Computed values

Q: What does HSE06@PBE give for an atomically thin sheet of 3R-indium monoselenide (thickness 1 layer)?
A: The valence band maximum below the vacuum level is 6.38 eV.

Q: What does PBEsol give for Al_Sn in ordered Sn0.1Ge0.1Si0.8 [R3m, No. 160] (1/4 substitution) (remark: doubtful: the moment doesn't fit the electron count, so bands are partly filled on this k-mesh)?
A: The total spin magnetic moment of the cell is 0.557 μB and the largest local spin magnetic moment μ_spin is 0.036 μB.

Q: What does PBE give for Ga_Ge (site 2 of 4) in Ge3C [P-4m2, No. 115] (dopant: Ga, 8.33%)?
A: The DOS within ~0.4 eV of E_F is 0.124 states/eV per atom.

Q: What does PBE give for MnCdSe2 [R3m, No. 160]?
A: The elastic stiffness constant C44 is 12.57 GPa and the largest local spin magnetic moment μ_spin is 4.335 μB.

Task: estimate the PBE result for a neutral Ga vacancy (site 2 of 2) in GaAlP2 [Cm] (32-atom cell, from the pure elements).
Answer: defect formation enthalpy ΔH_f 4.24 eV

Q: What does PBE give for AlIn3P4 [P-43m]?
A: The energy of mixing ΔE_mix (reference states: InP and AlP, both in space group F-43m) is 10.74 meV atom⁻¹.

Measurements on LiTaO3 (R3c) find a volume of 10.56 Å³/atom (diffraction).
Q: What does AM05 give for ilmenite-type lithium tantalate [R-3, No. 148]?
A: The volume per atom is 11.3 Å³/atom.

Task: estimate the r2SCAN result for the (110) face of Sn4PbSeTe4 [I4mm, No. 107] (6.4 Å thick film).
Answer: E_vac − E_CBM 3.47 eV

Q: What does RPBE give for NiVHfSi2 [I-4m2, No. 119]?
A: The DOS within ~0.2 eV of E_F is 0.925 states/eV per atom.

Task: estimate the PBEsol result for the (100) surface of Zr5C2N3 [C2/m] (7.3 Å film).
Answer: avg. NN distance r_NN 2.173 Å, film thickness t from the outermost nuclear positions 6.432 Å and minimum distance between any two atoms 2.103 Å

Q: What does PBEsol give for the (010) surface of Ba2LaTaO6 [C2/m] (12.1 Å film)?
A: The E_surf is 1.06 J m-2.

Q: What does PBEsol give for neutral V_O (site 2 of 2) in ScInCu2O4 [P-3m1, No. 164] (32-atom host supercell)?
A: The largest displacement of a host atom is 0.321 Å.